| Compound | Space group | measured | Theory | Volume [Å³/atom] |
|---|---|---|---|---|
| barium aluminum silicide Ba4Al3Si5 | P-6m2 | - | r2SCAN meta-GGA | 27 |
| rubidium cadmium antimonide RbCdSb | P4/nmm | - | r2SCAN+rVV10 | 34 |
| Ru2ZrGe | Fm-3m | - | r2SCAN meta-GGA | 15 |
| TaP | P-6m2 | - | r2SCAN meta-GGA | 16 |
| Li6Mn5O8 | C2 | - | r2SCAN meta-GGA | 11 |
| palladium tin antimonide Pd3Sn7Sb2 | P3m1 | - | GGA-PBE | 25 |
| dilithium carbonate | P3121 | Li2CO3 (C2/c): volume = 9.74 Å³/atom (diffraction) | PBE0 | 10 |
| rhombohedral lanthanum cobaltate | - | LaCoO3 (Pm-3m): volume = 11.15 Å³/atom (diffraction) | r2SCAN+U | 11 |
| Pb2TiTcO6 | Amm2 | - | r2SCAN+U | 13 |
| Ca-In compound Ca3In | Fm-3m | - | GGA-PBE | 33 |
| CsCl-type CuBe | - | volume = 9.82 Å³/atom (diffraction) | r2SCAN meta-GGA | 10 |
| CsGeF3 | R3m | - | r2SCAN meta-GGA | 21 |
| yttrium bismuth iodide YBiI6 | P312 | - | r2SCAN+D4 | 44 |
| D022-TiGa3 | - | volume = 15.67 Å³/atom (diffraction) | GGA-PBE | 16 |
| vanadium tribromide | R-3 | - | r2SCAN+rVV10 | 27 |
| vanadium trichloride | Fddd | VCl3 (R-3): volume = 22.62 Å³/atom (diffraction) | GGA-PBE | 26 |
| Cs-K-Pt compound CsKPt | Pnma | - | r2SCAN meta-GGA | 36 |
| beryllium diiodide | P42/nmc | BeI2 (Ibam): volume = 34.29 Å³/atom (diffraction) | r2SCAN+U+rVV10 | 31 |
| barium titanium selenide | Pna21 | - | r2SCAN meta-GGA | 26 |
| delta-aluminum oxide hydroxide | Pmn21 | volume = 7.05 Å³/atom (diffraction) | r2SCAN0 | 7 |
| mercury aluminum oxide HgAl2O4 | Pnnm | - | r2SCAN meta-GGA | 11 |
| rubidium hexafluoroniobate(V) | R-3 | - | r2SCAN0 | 16 |
| TiVCS | P-3m1 | - | r2SCAN meta-GGA | 12 |
| praseodymium iron silicide PrFe2Si2 | I4/mmm | volume = 16.21 Å³/atom (diffraction) | r2SCAN meta-GGA | 17 |
| thallium osmium vanadium oxide TlOs2VO8 | C2 | - | r2SCAN meta-GGA | 14 |
| rubidium silver iodide RbAgI2 | Cmcm | - | r2SCAN meta-GGA | 42 |
| CaHg2F6 | P-62m | - | r2SCAN+rVV10 | 12 |
| RbB2F7 | C2 | - | r2SCAN meta-GGA | 14 |
| SrSi2O5 | Pmn21 | - | r2SCAN meta-GGA | 14 |
| cubic caesium germanium iodide | - | CsGeI3 (R3m): volume = 42.79 Å³/atom (293 K, diffraction) | r2SCAN+rVV10 | 41 |
| iron(III) oxyfluoride | Cm | - | r2SCAN+U | 11 |
| B7O9F3 | R3 | - | GGA-PBE | 28 |